r2SCAN, with independent particles predicts that orthorhombic Bi$_2$BaO$_5$ (#63) has a film k at 365 nm of 0.49 and a n$_{film}$(365 nm) of 1.94. r2SCAN meta-GGA predicts that the (110) surface of Ca2PtO4 (Pbam) has a valence band maximum below the vacuum level of 1.83 eV. r2SCAN meta-GGA gives orthorhombic HgCa$_3$ (#62) a mass density of 3.79 g/cc, a decomposition energy (negative if stable) of -11 meV atom⁻¹, an E$_{coh}$ per atom of 2.03 eV atom⁻¹ and a total DOS at the Fermi energy of 0.48 per eV per atom. r2SCAN meta-GGA gives Ca2Au6Ge3 (R-3c) a magnetic moment of 0.00 μB per atom. r2SCAN meta-GGA predicts that rhombohedral CaGeB$_2$O$_6$ (#148) has a formation energy of -2.60 eV atom⁻¹. r2SCAN meta-GGA gives hexagonal GaV$_2$TiC$_2$ (#194) a formation energy of -0.73 eV atom⁻¹. strained cells' stresses (r2SCAN+rVV10) gives tetragonal GeS$_2$ (#137) (temperature: 300, carriers: holes, doping: 19) a P-wave modulus M as provided to AMSET of 60 GPa. r2SCAN meta-GGA predicts that the tetragonal Al$_3$NiMg(105) surface (#123) (spin polarization neglected) has an electron work function of 4.17 eV. Boltzmann equation in r2SCAN gives AlAs a relative coherence contribution to the lattice thermal conductivity at 300 K (BTE, r2SCAN) of 0.00 %, a κ$_L$ anisotropy (max/min) at 300 K from the r²SCAN phonon BTE of 1.00, a lowest principal lattice thermal conductivity at 300 K from the phonon Boltzmann equation with r2SCAN force constants of 101.92 W/m-K, an average frequency-normalised phonon linewidth at 300 K (Boltzmann transport, r2SCAN) of 0.30 % and a r2SCAN direction-averaged lattice thermal conductivity κ$_L$ at 300 K of 101.92 W/m-K. Experiment gives it a thermal conductivity of 91 W/(m K) (300 K, handbook value). r2SCAN+rVV10 predicts that rhombohedral MgSb$_2$Te$_4$ (#166) has a rigidity modulus of 17 GPa and an elastic modulus (E) of 44 GPa. r2SCAN meta-GGA gives the tetragonal BiTi$_2$(001) surface (#139) an electron work function of 3.67 eV. r2SCAN+rVV10 predicts that SrAs2O6 (P63/mcm) has a formation energy of -2.00 eV atom⁻¹.